Calculations on ThC (Fm-3m) (on the lattice of ThN) with LDA (VWN) yield a density of states within about 0.2 eV of the Fermi level of 0.603 states/eV per atom and a mean Fermi velocity of 5.298 10⁵ m/s.
With DFT (r2SCAN), we obtain for cubic Mo2Co (Fm-3m) (at 10 GPa) a calculated band gap of 0.00 eV.
With PET-OMat-S (machine-learned potential), we obtain for hexagonal ScGaP (P-62m) a volume of 17.4 Å³/atom.
Calculations on cubic LiDyPd4 (F-43m) (-2.25% equibiaxial strain in (001), other strain components zero) with DFT (PBEsol) yield a magnetic moment of 0.79 μB/atom.
Calculations on LiAg3Pd2H4 (Amm2) (+1% uniaxial strain along [100]) with rev-vdW-DF2 yield a calculated band gap of 0.00 eV.
Calculations on B2 CoGa (Pm-3m) (-0.8% uniaxial strain along [111]) with DFT (PBE) (remark: without LO-TO splitting) yield a highest zone-center phonon of 240 cm-1.
With vdW-DF-cx, we obtain for tetragonal SnO2 (P42/nmc) (lattice parameters set to ZrO2 values) a lowest optical phonon at the zone centre (negative if imaginary) of 86.66 cm⁻¹.
With MACE-MPA-0 (machine-learned potential), we obtain for Na2Pt (P63/mmc) (+1% biaxial strain in the (10-10) plane) a lowest optical phonon at the zone centre (negative if imaginary) of -33.45 cm⁻¹.
Calculations on gamma-CuTi-type TiAg (uniaxial strain ε = +0.75% along [001]) with EAM (force field) yield an energy relative to the unstrained cell of 0.157 meV/atom and a uniaxial stress, positive in tension of 0.321 GPa.
With DFT (PBE), we obtain for rhombohedral ordered Sn0.25Si0.25Ge0.5 (R3m) (biaxially strained by +3% in the (0001) plane) a volume of 27.1 Å³/atom.
Calculations on zinc-blende InP (biaxially strained by -3% in the (001) plane) with PBE+D3(BJ) yield a lowest optical phonon at the zone centre (negative if imaginary) of 302.9 cm⁻¹.
Calculations on trigonal Ga5BAs6 (P3m1) with hybrid DFT (HSE06) yield a calculated band gap of 0.67 eV.
Calculations on orthorhombic Zn2SnO4 (Pbam) (biaxially strained by +0.5% in the (001) plane) with DFT (PBE) yield an electron effective mass of 0.16 m_e. Experimentally, unstrained Zn2SnO4 (Fd-3m) has an electron mass of 0.23 m_e.
Calculations on tetragonal CdSnO2 (P4/nmm) with DFT-LDA yield a calculated band gap of 0.87 eV.
Calculations on L10 CoPt (P4/mmm) with EAM (force field) yield a volume of 12.9 Å³/atom. When it is measured, the volume is 13.34 Å³/atom (diffraction).
Calculations on CsNi4F13 (I-4) with DFT (r2SCAN) yield a magnetic moment of 0.00 μB/atom.
Calculations on tetragonal TiVO4 (P-421m) (+1.5% equibiaxial strain in (001), other strain components zero) with DFT (PBEsol) (remark: doubtful) yield an energy relative to the unstrained cell of 6.265 meV/atom.
Calculations on orthorhombic ordered W0.5Mo0.5 (Imma) (uniaxial strain ε = +2.4% along [010]) with EAM (force field) yield a volume of 16.0 Å³/atom.
With DFT (r2SCAN), we obtain for tetragonal Ta2B (I4/mcm) a formation energy of -0.57 eV/atom.
Calculations on orthorhombic LaInO3 (Pnma) with HSE06@PBE yield a calculated smallest direct gap of 4.041 eV.
With DFT (PBE), we obtain for rutile NbO2 (P42/mnm) a formation energy of -2.55 eV/atom. When it is measured, the formation enthalpy is -190.9 kcal/mol (tetragonal, TiO2 type, 298 K).
With DFT (PBEsol), we obtain for NaBiO3 (R3c) (on the lattice of NaNbO3) a lowest optical phonon at the zone centre (negative if imaginary) of 163.0 cm⁻¹.
Calculations on rhombohedral Cs2LiInCl6 (R-3m) (biaxially strained by +1.6% in the (0001) plane) with DFT (PBEsol) yield a volume of 28.0 Å³/atom. Measurements on unstrained Cs2LiInCl6 (R-3m) find a volume of 28.02 Å³/atom (diffraction).
With SevenNet-0 (machine-learned potential), we obtain for monoclinic ordered Cd0.75Hg0.25Te (Pm) a volume of 36.6 Å³/atom.